According to BEEF-vdW, a (001)-oriented slab of RuFeIr3 (thickness ≈ 10 Å, indices referred to the ordered cell, Pt substituted for the outermost Ir) has a net moment of 0.37 μB/atom. According to PBEsol, B19 WIr has a density of states within about 0.2 eV of the Fermi level of 0.608 states/eV per atom and a mean Fermi velocity of 5.886 10⁵ m/s. At the TPSS level, a neutral missing Si atom (site 2 of 3) in Ca2TiPt3Si4 (P-4m2) (pure-element reservoirs, 40-atom supercell) (remark: doubtful: it includes the strain energy of another functional's geometry) shows a defect formation energy of 1.38 eV. According to r²SCAN+D3(BJ), VSeSN3Cl2 (P-1) has a volume of 18.6 Å³/atom. At the r²SCAN level, a (11-20)-oriented slab of CaLa2Ir (thickness ≈ 8 Å, indices referred to the ordered cell, Y substituted for the outermost Ca) shows a net moment of 0.13 μB/atom. In experiments on MgS (Fm-3m), the volume is 17.61 Å³/atom (diffraction). At the PET-OMat-S (machine-learned potential) level, MgS (magnesium sulphide) (P4_2/mnm) shows a volume of 24.1 Å³/atom. At the HISS level, a (11-20)-oriented La5NS4 surface (R-3m) (7.9 Å thin film) shows a calculated band gap of 0.00 eV. According to PBEsol, Rb2TaCl6 (Fm-3m) has a volume of 27.3 Å³/atom. At the PBEsol level, MgSc2Pt2 (P4/mbm) shows a volume of 18.7 Å³/atom. According to PET-OMAD-S (machine-learned potential), Zn4SSe2Te (Amm2) has a shear modulus (Hill average) of 26.36 GPa, a Young's modulus (Hill average) of 69.03 GPa, a highest zone-centre vibration of the computed cell of 280.3 cm⁻¹, a Poisson's ratio (Hill average) of 0.310, a longitudinal speed of sound in a polycrystal of 4.269 km/s and a transverse speed of sound in a polycrystal of 2.242 km/s. According to r²SCAN, Ga substituting for Sn in Sn2Nb2O7 (C2/m) (doped with 25% gallium) has a net spin moment of the cell of 1 μB. According to HSE06, a (101)-oriented V5GaGe2 surface (I4/mcm) (6.4 Å thin film) (remark: doubtful: it includes the strain energy of another functional's geometry) has a surface energy of 2.18 J/m2. According to HSE06, Cr3HfTi2N6 (P3m1) has a density of states within about 0.4 eV of the Fermi level of 0.207 states/eV per atom, a spin polarisation near the Fermi level of -10.16 % and a largest spin moment on one atom of 2.602 μB. According to WC, Ge substituting for Sb in a sheet of BiSbSeTe2 (site fraction 1/7) (remark: doubtful) has a work function of 5.02 eV. According to BEEF-vdW, a neutral missing N atom in ZnPbTi4N2 (P-6m2) (32 atoms per supercell) has a density of states within about 0.4 eV of the Fermi level of 0.670 states/eV per atom. According to r²SCAN, Sc5As4Se (I4/m) has a lattice constant a of 8.652 Å and a lattice constant c of 5.469 Å. At the AM05 level, the (100) surface of ZrCoPt2 (I4/mmm) (7.8 Å film) (remark: doubtful: it includes the strain energy of another functional's geometry) shows a surface energy of 2.71 J/m2. At the r²SCAN+D3(BJ)-ATM level, the (100) surface of In3AsSSe2 (Pmn21) (6.2 Å film) shows an electron affinity of 4.37 eV. According to r²SCAN, Te substituting for S (next to 1 Cd and 3 Hg) in MgCdHg6S8 (P-42m) (site fraction 1/16) has a substitution energy of 0.41 eV. At the PBEsol level, a neutral interstitial H atom in Sr2InAs2 (Cc) (pure-element reservoirs, 30-atom supercell) shows a defect formation energy of -0.27 eV. At the HSE06 level, a two-dimensional (2D) nanosheet of MnSeTe (P3m1) (1 ML) shows a net moment of 1.05 μB/atom. At the HSE06+D3 level, a two-dimensional (2D) nanosheet of In4Ga2Te3Se3 (Cm) (2 monolayers) shows a calculated band gap of 1.51 eV. According to PBEsol, Ta substituting for Sr in SrCa2Ga2 (I4/mmm) (site fraction 1/5) has a substitution energy of 3.51 eV. According to PBEsol, a (110)-oriented Ca5Ag surface (P4/mmm) (8.0 Å thin film) has a surface energy of 0.55 J/m2. At the r²SCAN+D3(BJ) level, Zn substituting for Ga in AuGa2 (I4/mmm) (1-in-16 doping, with -1% equibiaxial strain parallel to (001)) shows a density of states within about 0.4 eV of the Fermi level of 0.290 states/eV per atom. As measured, TaB2 (P6/mmm) has a volume of 8.90 Å³/atom (diffraction). At the LDA level, hexagonal tantalum diboride shows a volume of 8.9 Å³/atom. According to HSE06, the (10-10) surface of Ti3Rh4Au (R-3m) (3.8 Å film) has a density of states within about 0.2 eV of the Fermi level of 0.502 states/eV per atom. At the rVV10 level, a two-dimensional (2D) nanosheet of RhNi3Se8 (P-3m1) (1 ML) shows a density of states within about 0.2 eV of the Fermi level of 0.433 states/eV per atom. According to PBEsol, a (100)-oriented SrPtCuAs2 surface (P4/nmm) (6.5 Å thin film) has a work function of 4.12 eV. According to HSE06+D3, ZrSHBr (R3m) has a volume of 18.1 Å³/atom. According to HISS, a two-dimensional (2D) nanosheet of Cu2SnCl6 (R3) (1 ML) has a calculated smallest direct gap of 3.167 eV and a hole mass (harmonic mean over directions) of 1.572 m_e. At the r²SCAN level, Ti2Ir5Rh (I4/mmm) shows an energy of formation of -0.77 eV/atom.